Calculated properties

According to DFT-HSE06, NaSmF4 (P1, no. 1) (remark: 4f levels left out) has a calculated band gap of 9.60 eV. At the G0W0 with spin-orbit coupling level, LuBiO4 (P2/c, no. 13) shows a calculated band gap of 2.01 eV. According to r2SCAN+U+rVV10, γ-FeO(OH) (Cmc21) has a calculated band gap of 2.30 eV. At the DFT-PBEsol level, W7Mo (Im-3m) shows a calculated band gap of 0.00 eV. At the r2SCAN+rVV10 level, Cs2SnBi2 (Ibam) shows a calculated band gap of 0.65 eV. At the DFT-HSE06 level, Sb4O(NO3)(PO4)3 (Cm, no. 8) shows a calculated band gap of 3.93 eV. At the DFT-HSE06 level, defect chalcopyrite cadmium indium telluride (I-4, no. 82) shows a calculated band gap of 1.66 eV. In experiments on it, the band gap is 1.2 eV (295 K, photocurrent spectroscopy). According to DFT-HSE06, La3N2Cl3 (Cmcm, no. 63) has a calculated band gap of 2.98 eV. According to DFT-r2SCAN, LuBi2O4I (P4/mmm, no. 123) has a calculated band gap of 1.81 eV. According to r2SCAN+rVV10, ferberite (ferrous tungstate) (P2/c, no. 13) has a calculated band gap of 0.36 eV. According to DD-RSH-CAM with spin-orbit coupling, thorium oxide sulfide (ThOS) (P4/nmm, no. 129) has a calculated band gap of 2.17 eV. Experimentally, it has a band gap of 2.22 eV (single crystal, single-crystal optical absorption). At the DFT-HSE06 level, pyrochlore LHO (Fd-3m, no. 227) shows a calculated band gap of 5.98 eV. When La2Hf2O7 (Fd-3m) is measured, the band gap is 5.6 eV (film, photoconductivity). According to DFT-HSE06, NaVO2F2 (P21, no. 4) has a calculated band gap of 3.85 eV. At the DFT-r2SCAN level, LaNiAsH (P4/nmm, no. 129) shows a calculated band gap of 0.00 eV. According to r2SCAN+rVV10, In3GaBi4 (P-43m, no. 215) has a calculated band gap of 0.00 eV. According to DFT-r2SCAN, BiInTe (P-3m1, no. 164) has a calculated band gap of 0.00 eV. At the DFT-r2SCAN level, monoclinic aluminum orthoniobate shows a calculated band gap of 4.04 eV. According to B3LYP, ZnInPS (R3m, no. 160) has a calculated band gap of 1.79 eV. According to DD-RSH-CAM, pseudobrookite-type magnesium dititanate has a calculated band gap of 5.93 eV. Experimentally, it has a band gap of 3.6 eV (298 K). At the r2SCAN+rVV10 level, La2Si5 (Cmmm, no. 65) shows a calculated band gap of 0.00 eV. According to DD-r2SCANH with spin-orbit coupling, K8Pb3HgCl16 (C2/m, no. 12) has a calculated band gap of 5.32 eV. According to DFT-HSE06, Li2HfTeO6 (R3) has a calculated band gap of 5.22 eV. When it is measured, the band gap is 3.98 eV (powder). According to DFT-HSE06, M'-YTaO4 (P2/c) has a calculated band gap of 5.70 eV. When it is measured, the optical gap is 5.1 eV (at an unstated temperature, from absorption and luminescence, on a powder). According to DFT-HSE06, triclinic CaSi2O5 has a calculated band gap of 6.94 eV. At the DFT-r2SCAN level, Zr3CuGa3 (Cmcm) shows a calculated band gap of 0.00 eV. According to r2SCAN+rVV10, Ta8Ru (R-3) has a calculated band gap of 0.00 eV. According to G0W0 with spin-orbit coupling, AgCdGaTe3 (C2221, no. 20) has a calculated band gap of 1.12 eV. According to r2SCANh, Y6BiS3 (P21/m, no. 11) has a calculated band gap of 0.00 eV. According to B3LYP, KBa7W8O32 (P1, no. 1) has a calculated band gap of 2.01 eV. At the r2SCAN+rVV10 level, LiGdCuTe4 (P4/nmm, no. 129) shows a calculated band gap of 0.00 eV. At the DFT-HSE06 level, ScInSe2 (R-3m, no. 166) shows a calculated band gap of 0.54 eV. At the DFT-HSE06 level, SrNiTeO6 (P312, no. 149) shows a calculated band gap of 3.25 eV.